Simulation summary

According to r2SCAN, the (21-30) surface plane of Pt2Ge (P63/mmc, No. 194) (remark: perhaps lowered by a distortion) has an E_surf of 1.2 J/m2.
According to r2SCAN, MoTaZr6Pb8O24 (R3, No. 146) has a ρ_calc of 8.35 g/cc and a cohesive energy of 5.98 eV atom⁻¹.
According to HSE06 with spin-orbit coupling where it matters, at 300 K, CaSnO3 (R-3) has a conduction-band DOS effective mass from HSE06 of 0.38 m₀.
At the r²SCAN+rVV10 level, the (110) surface plane of TaAu2AgTe4 (P-42c, No. 112) shows an E_surf of 0.5 J/m2.
According to r2SCAN, Gd3BiO6 (R-3) has an average surface energy of the equilibrium crystal shape of 0.50 J/m2, a percentage area of the main crystallographic form in the equilibrium habit of 60 % and an elongation of the equilibrium crystal shape of 1.
According to r²SCAN+rVV10, Zn3MgTeS3 (Cmc21, No. 36) has a V/N of 22 Å3/atom.
According to rev-vdW-DF2, Pb2SrSbAs (R3m, No. 160) has a ρ_calc of 7.11 g/cc and an E_hull (compound itself excluded from the hull) of 7 meV per atom.
According to r²SCAN+rVV10, TmBiS3 (P213) (remark: with most of the surface rearranged) has an average surface energy of the equilibrium crystal shape of 0.70 J/m2, a percentage area of the main crystallographic form in the equilibrium habit of 45 %, an equilibrium crystal shape (ECS) flatness of 1, an elongation of the equilibrium crystal shape of 1, a degree of sphericity of the equilibrium crystal habit of 0.96 and a formation energy at a particle size of 5 nm of -1.226 eV atom⁻¹.
At the r²SCAN+rVV10 level, the (102) surface plane of AlBeCdCuTe4 (I-4, No. 82) shows an E_surf of 0.5 J/m2.
At the r2SCAN level, LaCaSi2 (Pmmn, No. 59) shows a V/N of 25 Å3/atom.
At the r2SCAN level, the point defect V_Se⁰ in SnSr4NaSe2S2 (P-42m, No. 111) shows a vacancy-induced change in total magnetic moment of 0.00 μB.
At the r2SCAN level, SnFeHf (F-43m, No. 216) shows a modulus of rigidity of 58 GPa and an E of 148 GPa.
According to r²SCAN+rVV10, Ba3O2Te (Cmcm, No. 63) has a formation energy per atom of -2.5 eV atom⁻¹.
At the r²SCAN+rVV10 level, AlMg2NaTe4 (Pc, No. 7) shows a ρ_calc of 3.75 g/cc, an E_hull (compound itself excluded from the hull) of 32 meV per atom and a cohesive energy of 3.20 eV atom⁻¹.
At the r2SCAN level, β-VTeO4 shows a V/N of 14 Å3/atom. Measurements on VTeO4 (P21/c) find a volume of 12.78 Å³/atom (diffraction).
According to rev-vdW-DF2, Ga9CuCo4Ge2 (P2, No. 3) has a formation energy per atom of -0.2 eV atom⁻¹.
At the r²SCAN+rVV10 level, Sn3Sc2Br12 (P21/m, No. 11) shows a bulk modulus B of 13 GPa.
At the r2SCAN level, Bi3Sn2Ti6Hf3K (C2/m, No. 12) shows a formation energy per atom of -0.3 eV atom⁻¹.
At the r2SCAN level, W26C27 (Amm2, No. 38) shows a modulus of rigidity of 270 GPa and an E of 655 GPa.
According to r2SCAN, Ir2Cr3KS8 (C2/m, No. 12) (remark: the magnetic order is undecided) has a maximum local magnetic moment of 2.73 μB, a saturation magnetization of 0.13 T and an energy advantage of parallel spin alignment over the best alternative arrangement of -5 meV per magnetic atom.
At the r²SCAN+rVV10 level, the (21-30) surface plane of ArHgXe34 (P-6m2, No. 187) shows an E_surf of 0.1 J/m2.
At the r2SCAN level, BeZnS2 (R3m, No. 160) shows a V/N of 17 Å3/atom.
According to derived from HSE06, and from the study of self-trapping (r²SCAN+rVV10, with the carrier's self-interaction removed), CuAlCl4 (P-42c) has a calculated band-gap energy reduced by the depth of the small hole polaron level of 4.05 eV.
According to r²SCAN+rVV10, In4W6N9 (R3m) has an elongation of the equilibrium crystal shape of 1, an equilibrium crystal shape (ECS) flatness of 5.31, a percentage area of the main crystallographic form in the equilibrium habit of 73 %, an average surface energy of the equilibrium crystal shape of 0.84 J/m2, a formation energy at a particle size of 5 nm of -0.337 eV atom⁻¹ and a degree of sphericity of the equilibrium crystal habit of 0.59.
According to r2SCAN, the (10-12) surface plane of Sm2Pr3Ge3 (P63/mcm, No. 193) has a work function Φ of 3.2 eV.
At the r²SCANh level, Ba12Mn23BeP24 (I222) shows a calculated Eg of 1.0 eV.
At the PBEsol level, divanadium carbide (V2C) (P-3m1, No. 164) shows a modulus of rigidity of 78 GPa and an E of 210 GPa.
At the a fit to the RPA's screening (on r²SCAN's bands) level, ScAgCs2Cl6 (Fm-3m, No. 225) shows a reciprocal screening length of 1.27 Å⁻¹.
At the DD-RSH-CAM with spin-orbit coupling level, AgSr3AsTe2 (P63/mmc, No. 194) shows a calculated Eg of 1.4 eV.
At the r2SCAN level, the (100) surface plane of SnBaNaSbO6 (F-43m, No. 216) (remark: may be polar) shows an E_surf of 1.2 J/m2.
According to PBEsol, Ba6Sr4La2Cu3O6N6 (Fmmm) has a bulk modulus B of 75 GPa.
According to r2SCAN, Ta2Hf6PbSb4S24 (P-31m, No. 162) has a modulus of rigidity of 16 GPa and an E of 40 GPa.